Calculated properties

compound  symmetry  system  observed  functional  remark  result
rhombohedral As2 Ga1 Sb1  #160  -  -  SevenNet-0+D3(BJ) (machine-learned potential)  -  ΔH_f -0.01 eV atom⁻¹
rock-salt InTe  -  -  a = 6.177 Å (298 K); InTe (tetragonal, I4/mcm): density 6.29 g/cm³  DFT-PBE  -  lattice parameter along the a axis 6.287 Å; crystallographic density D_x 6.480 g cm⁻³; average nearest-neighbor distance ⟨d_NN⟩ 3.143 Å; minimum distance from In to its nearest neighbors 3.143 Å; maximum first-shell bond length around indium 3.143 Å
orthorhombic Ga1 P1  #42  -  Ga1 P1 (phase not stated): band gap 2.24 eV (indirect, approximate)  DFT-r2SCAN  -  calculated bandgap 0.53 eV
monoclinic As1 H2 I1 Na2  #6  -  -  DFT-PBE  doubtful  electron effective mass 0.06 mₑ
orthorhombic Hg1 Mg2 S1 Se2  #36  -  -  DFT-r2SCAN  -  V/N 26.0 Å³ per atom
monoclinic Ir1 Ni2 Pd1 Si4  #6  -  -  SevenNet-l3i5 (machine-learned potential)  -  bulk elastic modulus 167 GPa
orthorhombic Ba1 Ca1 Hf2 O6  #38  -  -  DFT-PBE  -  V/N 14.2 Å³ per atom
ZrSnO4  Cmmm  -  -  PET-OMAD-S (machine-learned potential)  -  V/N 12.5 Å³ per atom
ScLuF6  P2/m  -  -  PET-MAD-S 1.6 (machine-learned potential)  -  ΔH_f -4.27 eV atom⁻¹
trigonal Ge1 Si5  #156  +2% uniaxial strain along [0001], other dimensions held  -  DFT-PBE  -  electron effective mass 0.28 mₑ
Nb1 Se2  -  isolated sheet, +2.4% uniaxial strain in its plane, at right angles to a shortest lattice vector, other dimensions held  -  DFT-PBEsol  -  density of states N(E) averaged over approximately E_F ± 0.2 eV 0.883 states/eV per atom; energy relative to the unstrained structure 4.855 meV atom⁻¹; in-plane uniaxial stress (+ tensile, − compressive) 2.157 N/m
Fe3Ni3Se8  C2/m  -1.5% biaxial strain in the (001) plane  -  DFT (LDA)  -  V/N 14.9 Å³ per atom